At the GGA-PBEsol level, LiNbIrAl (P-42m) ((100) biaxial strain, ε = +0.8%) shows an average volume per atom of 14.7 Å³ per atom. At the PET-OMat-S (machine-learned potential) level, FeZnZr2O6 (R3) shows an average volume per atom of 12.2 Å³ per atom. At the r²SCAN level, Rh3PtCu (R3m) (at 2.5 GPa) shows an average volume per atom of 13.6 Å³ per atom. According to PET-MAD-S 1.6 (machine-learned potential), WNb2Pt (Amm2) has an average volume per atom of 16.8 Å³ per atom. According to PET-MAD-S 1.6 (machine-learned potential), GaSc2N3 (Cmcm) (ordering with Cmcm symmetry, 67% of pairs unlike) has an average volume per atom of 12.6 Å³ per atom. At the rVV10 level, C5H16N2O10P2 (P-1) (at a pressure of 2 GPa) shows an average volume per atom of 8.2 Å³ per atom. Measurements on C5H16N2O10P2 (P-1) at ambient pressure find a volume of 8.76 Å³/atom (193 K, diffraction). According to GGA-PBEsol, RuCo2NiAl4 (P4/mmm) has an average volume per atom of 11.9 Å³ per atom. According to PET-OMAD-S (machine-learned potential), Au3Ni4Si (P4/mmm) (at a pressure of 9 GPa) has an average volume per atom of 12.3 Å³ per atom. According to GFN1-xTB (tight binding), ordered Ga0.375Al0.625As (Cm) (ordering with Cm symmetry, 50% of pairs unlike) has an average volume per atom of 22.5 Å³ per atom. At the PET-OMat-S (machine-learned potential) level, Fe3Pd3Mn2 (Pmmm) (-0.8% biaxial strain in the (001) plane) (remark: not the ground state) shows an average volume per atom of 13.9 Å³ per atom. At the r²SCAN level, VWMoMn (P42/mmc) shows an average volume per atom of 13.9 Å³ per atom. According to SevenNet-0 (machine-learned potential), ZnRhF6 (P3) has an average volume per atom of 13.4 Å³ per atom. At the HSE level, MnAl2GeO6 (R3) shows an average volume per atom of 9.3 Å³ per atom. According to r²SCAN, NiPd2Fe (P4/mmm) has an average volume per atom of 13.3 Å³ per atom. According to GGA-PBEsol, ordered Cs2Cd0.5Zn0.5Ge (C2/m) ((001) biaxial strain, ε = +3%) has an average volume per atom of 39.3 Å³ per atom. According to HSE, Pd2Ga (C2/m) has an average volume per atom of 14.8 Å³ per atom. In the lab, Pd2Ga (Pnma) shows a volume of 14.54 Å³/atom (diffraction). At the HSE level, NiZnGe6N6 (Fm-3m) shows an average volume per atom of 31.4 Å³ per atom. At the r²SCAN level, ordered Mg0.6Hg0.4Se (I-4m2) ((001) biaxial strain, ε = +0.75%) shows an average volume per atom of 27.6 Å³ per atom. According to MACE-MPA-0 (machine-learned potential), Mg5SSe4 (Immm) has an average volume per atom of 20.2 Å³ per atom. At the MACE-MPA-0 (machine-learned potential) level, Gd6UO12 (R-3) shows an average volume per atom of 14.9 Å³ per atom. At the GGA-PBEsol level, Ge4Si3C (R3m) shows an average volume per atom of 18.9 Å³ per atom. At the DFT-LDA level, ZnS (Pm-3m) shows an average volume per atom of 15.0 Å³ per atom. Experimentally, ZnS (P63mc) has a volume of 19.81 Å³/atom (diffraction). At the GGA-PBEsol level, Ni5GaP (P4/mmm) shows an average volume per atom of 11.2 Å³ per atom. At the r²SCAN level, AgCd2GaS4 (I-42m) shows an average volume per atom of 23.5 Å³ per atom. In the lab, AgCd2GaS4 (Pmn21) shows a volume of 23.30 Å³/atom (293 K, diffraction).